Calculated properties

We ran r2SCAN with spin-orbit coupling, by independent particles and with the shift to HSE06's gap on Ba2HfS4 (space group I4/mmm) (gap: HSE06, wavelength: 589, thickness: 500) (remark: rough) and found that its absorption coefficient at 589 nm with SOC is 1.32 per μm.

We ran r2SCAN+rVV10 on KTa(BO3)2 (space group R-3) and found that its V/N is 12.2 Å3/atom.

When the lithium palladium silicide Li2PdSi3 (space group P63/mmc) is calculated with DFT-r2SCAN, the formation enthalpy is -0.39 eV atom⁻¹.

We ran DFT-r2SCAN on LaBiGeO5 (space group Cc) and found that its magnetization M is 0.00 μB/atom.

We ran anisotropic Eliashberg theory in PBEsol on NbSiAs (space group P4/nmm) and found that its superconducting transition temperature from anisotropic Eliashberg theory is 0.0 K. As measured, it has a superconducting temperature of 8.2 K.

We ran DFT-r2SCAN on the cesium cadmium antimonide CsCd4Sb3 (space group P4/mmm) and found that its V/N is 32.8 Å3/atom.

We ran DFT-r2SCAN on the lithium platinum silicide Li2PtSi (space group P4/nmm) and found that its mean interband contribution to Im ε between 800 and 2500 nm is 18.5, its spectrally averaged (700–1350 nm) volume-normalised absorption of a small nanosphere in water is 8.2 μm² per μm³ and its spectrally averaged (400–700 nm) volume-normalised absorption of a small nanosphere in water is 25.4 μm² per μm³.

When the rubidium scandium telluride RbScTe2 (space group R-3m) is calculated with AMSET without the carriers' screening of phonons (r2SCAN's bands fitted to HSE06's, with spin-orbit coupling), the electron mobility at 600 K (AMSET) is 10 cm²/(V s), the Seebeck coefficient calculated with AMSET at 600 K and an electron concentration of 10¹⁹ cm⁻³ is -452 μV K⁻¹, the electrical conductivity at an electron concentration of 10¹⁹ cm⁻³ and 600 K (AMSET) is 15 S/cm, the μ_e (AMSET, 600 K, second-best axis) is 12 cm²/(V s), the AMSET-calculated mobility at 600 K for an electron concentration of 10¹⁹ cm⁻³ is 9 cm²/(V s) and the electron POP scattering rate at 600 K (undoped crystal) is 265.1 per ps.